DFT results

Calculations on IrSn2 (Fm-3m, cubic) with BEEF-vdW, with its ensemble's spread yield a formation energy of -0.23 eV/atom.
Calculations on kesterite-type copper zinc tin sulfide with HSE06, corrected for spin-orbit coupling yield a calculated least direct gap of 1.43 eV.
With r2SCAN meta-GGA, we obtain for orthorhombic antimony sulfide (remark: the highest of several in any direction) a LO phonon at Γ of 350 cm⁻¹.
Measurements on Pt2Si (I4/mmm) find a formation enthalpy of -190 kJ/mol (298.15 K, calorimetry). Calculations on α-diplatinum silicide with PET-OMat (a learned potential that was trained on PBE), at its own relaxed structure and not DFT's yield a formation energy of -0.71 eV/atom.
With AM05, we obtain for xenotime terbium orthophosphate an isotropic shear modulus of 61.4 GPa, an isotropic Young's modulus of 161 GPa, an isotropic Poisson's ratio of 0.312, an elastic constant C11 of 261 GPa, an elastic constant C12 of 28.9 GPa and an elastic constant C13 of 96.6 GPa.
In experiments on ZnO (P63mc), the volume is 11.90 Å³/atom (293 K, diffraction). With r2SCAN0, we obtain for zinc(II) oxide a volume of 11.7 Å³/atom.
As measured, MgCr2O4 (Cmcm) has a bulk modulus of 185.4 GPa (with its pressure derivative fixed at 4, by x-ray diffraction under pressure). Calculations on CaTi2O4-type magnesium chromite with DFT (PBE) yield a bulk modulus of 183 GPa.
When Co3O4 (Fd-3m) is measured, the bulk modulus is 190 GPa. With HSEsol, we obtain for cubic tricobalt tetroxide a bulk modulus of 252 GPa.
With PBE+D3, we obtain for CuCd(SeO3)2 (P21/c) a formation energy of -0.84 eV/atom.
Experimentally, K2Te (Fm-3m) has a volume of 45.15 Å³/atom (diffraction). Calculations on antifluorite potassium telluride with rVV10 yield a volume of 45.0 Å³/atom.
Calculations on K3Cr2P3S12 (P21/c, monoclinic) (geometry optimized at the r²SCAN+rVV10 level) with TASK yield a calculated band gap of 1.97 eV.
With HSEsol, we obtain for trimanganese silicide (Fm-3m, cubic) a magnetic moment of 0.86 μB/atom.